Crystal & Symmetry & System & Theory & Remark & Theoretical energy gap [eV] & measured \\
\hline
demicheleite-(I) (bismuth sulfoiodide) & Pnma & -4.5% axial strain in the [100] direction & rev-vdW-DF2 & - & 1.59 & unstrained BiSI (Pnma): band gap 1.59 eV \\
ordered Hf$_{0.5}$Zr$_{0.5}$S$_{2}$ & I-4m2 & - & HSE06@PBE & - & 1.51 & - \\
ordered In$_{0.25}$Ga$_{0.75}$Se$_{0.25}$S$_{0.75}$ & P3m1 & -3% axial strain in the [0001] direction & r2SCAN0 & - & 2.74 & - \\
CrN (chromium nitride) & P6$_{3}$/mmc & at the lattice parameters of MoN & LDA & doubtful & 0.00 & - \\
WSeTe & P-6m2 & (0001) biaxial strain, ε$_{∥}$ = +1.5%, ε$_{⊥}$ = 0 & PBE+D3(BJ) & - & 0.55 & - \\
ordered SnS$_{0.5}$Te$_{0.5}$ & R-3m & - & PBEsol & - & 0.00 & - \\
Ge3Si3N8 & Cc & +3% shear strain between [010] and [001] & PBE & - & 3.51 & - \\
Ga$_{3}$P$_{2}$As & P3m1 & - & HSE06+D3(BJ) & - & 2.08 & - \\
NaH$_{4}$BO$_{4}$ (sodium tetrahydroxyborate) & P2$_{1}$/c & at p = 1 GPa & PBE0@PBE & - & 7.90 & - \\
ordered Ba$_{0.5}$Sr$_{0.5}$WO$_{4}$ & I-4 & +2.25% (001) biaxial strain & LAK & - & 4.94 & - \\
HfTi3Si4 & Pmn21 & -1% biaxial strain in the (001) plane & LDA & - & 0.00 & - \\
YAl3N4 & Cmmm & -1.5% biaxial strain in the (001) plane & GW (G₀W₀@PBE) & - & 2.55 & - \\